compound	space group	system	theory	remark	magnetization M [μB/atom]	observed
FePtGe2	P21	-	HSE03	-	0.00	-
Fe$_{15}$Co	Pm$\bar{3}$m	-	PBE	-	2.18	-
LaMnGa$_{2}$	P4/mmm	+1.2% isotropic strain within the (001) plane	r²SCAN	-	0.89	-
γ′-Fe$_{3}$NiN	-	-	LDA	-	1.03	saturation moment per atom 1.44 μB
gamma′-Fe4C	Pm-3m	-	WC	-	1.62	-
Fe$_{5}$Pt$_{3}$Ni$_{2}$	P4/mmm	[100] axis strained uniaxially by -0.75%	PBEsol	-	1.59	-
VNb$_{2}$TaSe$_{8}$	Cmmm	-	PBE	-	0.14	-
LiCaTiH$_{6}$	F$\bar{4}$3m	-	WC	-	0.11	-
CdCoO$_{2}$	Pmmm	-	MS2	-	0.00	-
Li$_{2}$Cr$_{3}$SO$_{8}$	R$\bar{3}$m	-	PBEsol	-	0.57	-
TiYO3	P3m1	at 10 GPa	PBEsol	-	0.20	TiYO3 (phase not stated) at ambient pressure: saturation moment per atom 0.168 μB (single crystal, 4.2 K)
VWSe4	P-6m2	-	LDA	-	0.03	-
Ca$_{3}$TiCAs$_{2}$	P$\bar{6}$m2	at p = 1 GPa	PBEsol	not the ground state	0.17	-
Tl$_{2}$OsCl$_{3}$Br$_{3}$	Fmm2	+3.6% isotropic strain within the (001) plane	PBEsol	-	0.22	-
Eu$_{2}$NiGa$_{12}$	P4/nbm	-	PBE+U	-	0.94	-
LiMg$_{14}$Ti	Amm2	-	PBE	-	0.04	-
FeOCl	P2/c	[100] axis strained by -1.5%, remaining dimensions unchanged	rVV10	-	0.00	-
MnSn2	I4/mcm	-2.25% biaxial strain in the (100) plane, other dimensions held	WC	-	0.64	-
Fe$_{3}$WO$_{6}$	P$\bar{1}$	-	PBE+U	-	0.00	-
cubic K$_{2}$ReBr$_{6}$	-	-	PBE	not the ground state	0.33	-
MnFe$_{2}$Ni$_{3}$	P4/mmm	-	rSCAN	-	1.80	-
Sr2CrReO6	Fm-3m	-3.6% biaxial strain in the (111) plane	PBE	doubtful	0.10	Sr2CrReO6 (Fm-3m): saturation moment per atom 0.129 μB (film, magnetometry)
Co$_{3}$Ag$_{3}$Sn$_{2}$	Pmm2	-	PBEsol	-	0.51	-
NiFe	P4/nmm	+2% biaxial strain in the (110) plane	WC	-	1.54	unstrained Fe0.5Ni0.5 (alloy, Fm-3m): saturation moment per atom 1.65 μB (magnetisation)